DFT results

According to optB86b-vdW, tetragonal rhenium fluoride (ReF₄) (I4/mmm, No. 139) has a volume of 12.4 Å³/atom.

According to r²SCAN, the (041) surface of orthorhombic intermetallic Li₄ZnGa₂ (Cmcm, No. 63) has a surface energy per unit area of 0.76 J m⁻².

At the r2SCAN+U+rVV10 level, MgMoF6 (R-3) shows a volume of 12.6 Å³/atom.

At the HSE level, rhombohedral Cd₃Cu₉Sb₃Se₁₃Sn (R3, No. 146) shows a net spin moment of 0.00 Bohr magnetons per atom.

At the r²SCAN level, BaMg(TeO3)2 (Pnma) shows a volumetric mass density of 4.73 g cm⁻³ and a cohesive energy per atom of 4.51 eV/atom.

At the r²SCAN level, orthorhombic intermetallic Ca₂Pb (Pnma, No. 62) shows a bulk modulus B of 31 GPa.

According to r²SCAN, the (101) surface of olivine Fe₂GeS₄ has a surface energy per unit area of 0.49 J m⁻².

At the r²SCAN level, Ta5N6 (P63/mcm) shows a bulk modulus B of 309 GPa. In the lab, it shows a bulk modulus of 287 GPa (powder, synchrotron XRD in a diamond anvil cell to 41 GPa).

At the phonons at Γ and the response to a field (r2SCAN+rVV10) level, orthorhombic AuSbTe (P2₁2₁2₁, No. 19) shows a static relative permittivity supplied to AMSET of 25.5 and an effective polar optical phonon energy of 13 meV.

According to a model fitted to full electron-phonon transport (PBEsol, on bands fitted to HSE06's, with spin-orbit coupling), B3 BeTe (carriers: holes) has a maximum p-type power factor (direction-averaged, from a model fitted to full matrix elements) of 27 μW/(cm K²).

At the r²SCAN level, the (210) surface of Al4TeS8 (F-43m) shows a surface energy per unit area of 0.13 J m⁻².

According to r2SCAN+rVV10, orthorhombic sodium cadmium phosphide (Na₄CdP₂) (I2₁2₁2₁, No. 24) has an E_form of -0.42 eV/atom.

According to r²SCAN, the (001) surface of Ni8AlGe3 (Pm) (no spin) has a surface energy per unit area of 1.66 J m⁻².

According to r²SCAN, rhombohedral intermetallic Li₂PtAg₂ (R3̄m, No. 166) has an electrical resistivity at 300 K of 4.0 μΩ cm.

According to r²SCAN, Mn3Al4Ge2 (Fdd2) has an elastic shear modulus of 39 GPa and a Young's modulus E of 102 GPa.

At the r²SCAN level, the (022̄1) surface of rhombohedral lanthanum copper iron oxide (La₂CuFeO₆) (R3̄, No. 148) (remark: may be polar) shows a surface energy per unit area of 1.30 J m⁻².

At the r²SCAN level, the (111) surface of beta1-HV₂ shows a vacuum work function of 4.50 eV.

At the r²SCAN level, the (101̄) surface of triclinic BN₂O₆P₃ (P1, No. 1) (remark: may be polar) shows a surface energy per unit area of 1.19 J m⁻².

At the r²SCAN level, the (011̄8) surface of rhombohedral Li₂S₂ScSe₂Y (R3̄m, No. 166) shows a surface energy per unit area of 0.47 J m⁻².

According to Boltzmann equation in PET-MAD, on a structure that the potential relaxed and DFT didn't, monoclinic BeO₅Si₂ (P2/c, No. 13) (temperature: 600) has a Tr(κ_L)/3 at 600 K (BTE, ML interatomic potential) of 3.38 W m-1 K-1, a lattice thermal conductivity along the most conductive direction at 600 K from the Boltzmann transport equation with a machine-learned potential of 3.84 W m-1 K-1, a smallest eigenvalue of κ_lat (ML potential, phonon BTE, T = 600 K) of 2.89 W m-1 K-1, a lattice thermal conductivity anisotropy ratio κ_max/κ_min at 600 K (BTE, machine-learned potential) of 1.33, a directionally averaged lattice thermal conductivity κ_L of the isotopically pure crystal at 600 K from the phonon BTE with an ML potential of 3.39 W m-1 K-1 and a MLIP-predicted mean relative line width of the phonon modes at 600 K from the Peierls-Boltzmann equation of 5.15 %.

According to r²SCAN, orthorhombic nickel chromium tungsten oxide (Ni₂CrWO₈) (Amm2, No. 38) has an elastic shear modulus of 51 GPa and a Young's modulus E of 126 GPa.

According to r²SCAN, tetragonal HHf₃N₄ (P4mm, No. 99) has an E_form of -1.53 eV/atom.

At the r²SCAN level, hexagonal lead platinum aluminum oxide (PbPt₂Al₄O₁₁) (P6₃mc, No. 186) shows a bulk modulus B of 179 GPa.

At the GGA-PBEsol level, InWO4 (C2/m) shows an elastic shear modulus of 85 GPa and a Young's modulus E of 223 GPa.